K4PtNiH4 (space group P4/mmm), -2% uniaxial strain along [110] by MACE-MPA-0+D3(BJ) (machine-learned potential) (remark: without LO-TO splitting) => highest zone-center phonon 1956 cm⁻¹
EuBaHfTiO$_{6}$ (space group F$\bar{4}$3m), cell parameters taken from EuSrHfTiO$_{6}$ by DFT-PBE => magnetic moment 0.70 μB per atom
1T-HfSe2 (space group P-3m1), +1% biaxial strain in the (0001) plane by PBE+D3(BJ) (remark: doubtful: the gap is so narrow that the bands may be inverted) => hole mass (harmonic mean over directions) 0.386 m_e
Ti3AlN4 (space group C2/m) by DFT-PBEsol (remark: doubtful: it includes the strain energy of another functional's geometry) => formation energy -1.73 eV per atom
TiCu (space group R-3m) by SevenNet-l3i5 (machine-learned potential) => energy relative to the P-6m2 structure 1.97 meV/atom
Mo4Cr4CN7 (space group P3m1), -2% biaxial strain in the (0001) plane by DFT-r2SCAN (remark: doubtful) => density of states within about 0.4 eV of the Fermi level 0.514 states/eV per atom
LaSbN$_{2}$I$_{2}$ (space group Pmm2) by PBE+D4 (remark: doubtful: the average over energy may be far from the value at the Fermi level itself, and can even change the other way) => density of states within about 0.2 eV of the Fermi level 0.409 states/eV per atom
ZnSnAs$_{2}$ (zinc tin arsenide) (space group P$\bar{4}$m2) by PET-OMat-S (machine-learned potential) => volume 26.3 Å³ per atom; vs lab value: ZnSnAs2 (I-42d): volume 25.04 Å³/atom (diffraction)
Sn$_{2}$ZrTiO$_{6}$ (space group Amm2) by DFT-PBE => formation energy -2.37 eV per atom
Ga6AlP2As5 (space group Cm) by SevenNet-l3i5 (machine-learned potential) => shear modulus (Hill average) 32.89 GPa, Young's modulus (Hill average) 84.37 GPa, Poisson's ratio (Hill average) 0.282, Vickers hardness (empirical estimate) 4.967 GPa, longitudinal speed of sound in a polycrystal 4.862 km/s, transverse speed of sound in a polycrystal 2.677 km/s
Be$_{4}$I$_{5}$Br$_{3}$ (space group P1), under 1.5 GPa pressure by r2SCAN+D3(BJ) => electron effective mass 0.47 electron masses
TaNbN$_{2}$ (space group Imm2) by DFT-PBEsol => volume 10.7 Å³ per atom